Crystal, Symmetry, Case, Method, Result, measured
Al2HfN2, R-3m, on the lattice of Sc2HfN2, BEEF-vdW, DOS within ~0.2 eV of E_F 0.319 states/eV per atom, -
titanium aluminide (TiAl), Pnma, -, DFT-LDA, DOS within ~0.2 eV of E_F 0.610 states/eV per atom; energy difference ΔE with respect to the P4/mmm phase 29.51 meV/atom, -
Cr3Sr2As2O2, I-4m2, under 12 GPa, DFT (PBEsol), DOS within ~0.2 eV of E_F 0.359 states/eV per atom; DOS spin polarization near E_F 23.30 %; largest on-site spin moment 2.460 μB, "Cr3Sr2As2O2 (I4/mmm) at ambient pressure: ordered moment 2.68 μB (for Cr, neutron powder diffraction)"
Pd2TiHf3, P4mm, -, DFT (PBEsol), DOS within ~0.2 eV of E_F 0.656 states/eV per atom; G_H 62.58 GPa; isotropic Young's modulus in the Voigt–Reuss–Hill (VRH) scheme 164.8 GPa; c11 237.1 GPa; c12 97.16 GPa; c13 126.0 GPa, -
CdAg, P4/mmm, -, HSE06 hybrid DFT, DOS within ~0.2 eV of E_F 0.229 states/eV per atom; average Fermi velocity 16.98 10⁵ m/s, -
Al3NiCo2, P4/mmm, -, mBEEF, DOS within ~0.2 eV of E_F 0.536 states/eV per atom, -
Mg2AlSi, Amm2, on the lattice of Mg2GaSi, r2SCAN+D3(BJ), "DOS within ~0.2 eV of E_F 0.208 states/eV per atom; average Fermi velocity 8.750 10⁵ m/s; Drude ħω_p (rms average over x, y and z) 4.985 eV; direction-averaged ρλ 19.55 10⁻¹⁶ Ω m²", -
Sc2GeSe, R-3m, +1.12% shear strain between [0001] and [1-100], r2SCAN meta-GGA, DOS within ~0.2 eV of E_F 0.160 states/eV per atom; average Fermi velocity 5.566 10⁵ m/s; energy difference ΔE with respect to the unstrained lattice 0.511 meV/atom; shearing stress 0.709 GPa, -
Sc3GeO, Pm-3m, with the lattice vectors of Sc3SnO, DFT (PBEsol), "DOS within ~0.2 eV of E_F 0.990 states/eV per atom; Drude ħω_p (rms average over x, y and z) 4.370 eV; direction-averaged ρλ 9.258 10⁻¹⁶ Ω m²", -
AuPdV2S4, P-3m1, -, DFT (PBEsol), DOS within ~0.2 eV of E_F 0.377 states/eV per atom; G_H 58.89 GPa; isotropic Young's modulus in the Voigt–Reuss–Hill (VRH) scheme 153.2 GPa; c11 181.9 GPa; c12 56.03 GPa; c13 80.33 GPa, -
Sc3Cu2Zn3, P-62m, -, DFT-LDA, DOS within ~0.2 eV of E_F 0.897 states/eV per atom, -
PbMo3, Pm-3n, -, r2SCAN+rVV10, DOS within ~0.2 eV of E_F 0.611 states/eV per atom, -
Cu2PS4, I-42m, (001) plane strained biaxially by -1.2%, MGGAC, DOS within ~0.2 eV of E_F 0.988 states/eV per atom, -
Co2SrGe2, I4/mmm, -, r2SCAN meta-GGA, "DOS within ~0.2 eV of E_F 0.359 states/eV per atom; Drude ħω_p (rms average over x, y and z) 3.452 eV; Drude ħω_p (ab-plane component) 3.061 eV; Drude plasma energy ħω_p along the c axis 4.125 eV; direction-averaged ρλ 21.41 10⁻¹⁶ Ω m²; bulk resistivity × MFP, basal plane 23.77 10⁻¹⁶ Ω m²", -
Y2RuNiZn, Imm2, -, rev-vdW-DF2, DOS within ~0.2 eV of E_F 0.666 states/eV per atom, -
cobalt monogermanide (CoGe), P6/mmm, -, WC, DOS within ~0.2 eV of E_F 0.440 states/eV per atom, -